DFT results

orthorhombic MnCoFe6 (space group Pmm2, orthorhombic); MACE-MPA-0 (machine-learned potential); V/N: 11.0 Å3/atom
rhombohedral Al3B2As3Sb2 (space group R3m, rhombohedral), at p = 4 GPa; PET-OMAD-S (machine-learned potential); V/N: 20.0 Å3/atom
spinel CdCr2S4 (space group Fd-3m), -1% biaxial strain in the (001) plane; PET-OMat-S (machine-learned potential); V/N: 19.5 Å3/atom; vs experimental value: unstrained CdCr2S4 (Fd-3m): volume = 19.05 Å³/atom (diffraction)
tetragonal WReO6 (space group P4/mmm, tetragonal), at p = 3 GPa; DFT-PBE; V/N: 13.4 Å3/atom
hexagonal PbReO3 (space group P63mc, hexagonal); MACE-MPA-0 (machine-learned potential) (remark: doubtful: it relaxed to a cell whose proportions differ from the given one's by over 8%); V/N: 15.7 Å3/atom
alpha-trisilicon tetranitride; DFT-PBEsol; V/N: 10.5 Å3/atom; vs experimental value: volume = 10.49 Å³/atom (diffraction)
TiTa2NbC4 (space group Cmmm); DFT-PBEsol; V/N: 10.7 Å3/atom
cubic MgAu3 (space group Pm-3m, cubic); SevenNet-0 (machine-learned potential); V/N: 17.8 Å3/atom; vs experimental value: MgAu3 (Cmcm): volume = 16.92 Å³/atom (diffraction)
CdZnS2 (space group P63mc); Stillinger-Weber (force field); V/N: 22.2 Å3/atom
In2Ag3Sn2 (space group C2/m); PET-MAD-S 1.6 (machine-learned potential) (remark: doubtful); V/N: 22.1 Å3/atom
orthorhombic AuAg2Sn3 (space group Fmm2, orthorhombic), -3% [100] uniaxial strain; PET-OMAD-S (machine-learned potential); V/N: 21.0 Å3/atom
trigonal Ta3Re7 (space group P3m1, trigonal); DFT-PBEsol; V/N: 15.6 Å3/atom